DFT results

When CaCO3 in Pnma is calculated with MACE-MPA-0 (machine-learned potential), the V/N is 12.8 A^3/atom. As measured, it has a volume of 11.35 Å³/atom (diffraction).
When ordered In0.25Ga0.75Sb in R3m is calculated with PET-MAD-S 1.6 (machine-learned potential), the ΔE_f is -0.22 eV atom⁻¹.
When TiSn2SiO8 in P3m1 is calculated with MS2 (remark: doubtful: it includes the strain energy of another functional's geometry), the ΔE_f is -2.03 eV atom⁻¹.
We ran DFT (PBEsol) on a Ba-for-Th substitution in B4ThW in Cmmm (1 in 4) and found that its N(E) within ~0.4 eV of E_F is 0.237 states/eV per atom.
When a (11-20)-oriented surface of delafossite PrCuO2 (3.7 Å slab) is calculated with DFT (PBE), the surface formation energy is 0.58 J m-2.
We ran PBE0@PBE on a (10-10)-oriented surface of CsCaBr3 in P63/mmc (20.0 Å slab) and found that its calculated bandgap energy is 6.51 eV.
We ran DFT (r2SCAN) on SrCoO2 in P3121 (remark: doubtful: it includes the strain energy of another functional's geometry) and found that its ΔE_f is -1.95 eV atom⁻¹.
When Sn2Ge3Si3 in Cm is calculated with DFT (LDA), the calculated electronic gap between occupied and empty levels is 0.000 eV.
When a freestanding sheet of TiSnS2Se2 in P2/m (2 ML) is calculated with r2SCAN+rVV10, the N(E) within ~0.2 eV of E_F is 0.175 states/eV per atom.
When the (0001) surface of beta-Ge3N4 in P63/m (4.7 Å film) is calculated with HSE06@PBE, the calculated smallest valence-to-conduction band gap at the same k-point is 1.383 eV.
When ordered ZrS1.5Se0.5 in P3m1 is calculated with DFT (PBE), the calculated largest energy gap near the Fermi level is 0.345 eV and the calculated electronic gap between occupied and empty levels is 0.345 eV.
We ran DFT (PBEsol) on In2BrI in Amm2 and found that its conduction-band effective mass is 0.18 m_e.
We ran DFT (PBE) on Si incorporated on the Ga sublattice (Si_Ga) in InGaO3 in R-3 (dopant: Si, 25%) and found that its calculated largest energy gap near the Fermi level is 1.550 eV and its calculated electronic gap between occupied and empty levels is 0.000 eV. As measured, undoped InGaO3 (β-Ga2O3 type, C2/m) has a band gap of 3.3 eV (approximate).
We ran r2SCAN+rVV10 on Cd incorporated on the Mg sublattice (Cd_Mg) (site 1 of 2) in ordered Mg0.6Zn0.4O in I4/mmm (1 in every 15 substituted) and found that its ΔE_sub is 4.13 eV.
When SnGe9Si2 in P3m1 is calculated with GFN1-xTB (tight binding), the calculated electronic gap between occupied and empty levels is 0.000 eV.
When Fe6ZnHgC2 in Fm-3m is calculated with DFT (PBE), the V/N is 11.3 A^3/atom.